We ran r2SCAN on neutral v_Bi in Bi8Te3 (No. 166) (μ_Bi at the Bi-rich limit) and found that its defect formation enthalpy ΔHf is 0.27 eV.
We ran r2SCAN on Cu3In3O8 (No. 14) and found that its site magnetic moment (max.) is 0.55 μ_B, its saturation magnetisation μ_0M_s is 0.00 T and its ferromagnetic stabilization energy relative to the lowest competing magnetic order is -33 meV per magnetic atom.
We ran r2SCAN on neutral v_Pt in C15 Laves phase BaPt2 (μ_Pt at the Pt-rich limit) and found that its defect formation enthalpy ΔHf is 1.62 eV.
We ran HSE06 on La2MgTiO6 (lanthanum magnesium titanate) (No. 14) (remark: without LO-TO splitting) and found that its ω_max(Γ) is 721 1/cm. Measurements on it find a highest zone-centre phonon of 722.2 cm⁻¹ (powder, Raman).
We ran r2SCAN+rVV10 on Ga2Te3 (Cc) and found that its atomic volume is 31.4 Å3/atom.
We ran r2SCAN on V20PdSi4C7 (No. 35) and found that its bulk modulus is 240 GPa.
We ran r2SCAN+rVV10 on GdCuBr (No. 164) and found that its calculated electronic band gap is 0.00 eV.
We ran r2SCAN+rVV10 on BaCu2Se3 (P21/m) and found that its calculated electronic band gap is 0.00 eV.
When Hg7Zn8SnS16(1-12) (No. 1) is calculated with r2SCAN (remark: may be polar), the γ_surf is 0.40 J m⁻².
When SrCoGa4 (No. 51) (compare: mixture) is calculated with LDA against the same mixture relaxed again, the energy above the competing phase assemblage in the local-density approximation is 19 meV per atom.
We ran HSE06 on Bi3FeO7 (C2221) and found that its calculated electronic band gap is 0.07 eV.
When Co_i in ordered CdTe0.875Se0.125 (No. 216) is calculated with the study of a defect (r2SCAN+rVV10, against HSE06's band edges), the E_f(defect) at EF = (EV + EC)/2 for the most favorable chemical potentials is 1.69 eV and the energy to form the interstitial from its elemental reservoir at a mid-gap Fermi level is 1.69 eV.